Simulation summary

With DFT-r2SCAN, we obtain for ErPd2In in Fm-3m a volume of 18.8 Å³/atom. Measurements on ErPd2In (Fm-3m) find a volume of 18.63 Å³/atom (diffraction). With DFT-r2SCAN, we obtain for α-calcium pentafluoroaluminate a density of 2.95 g/cm³ and a cohesive energy of 5.46 eV/atom.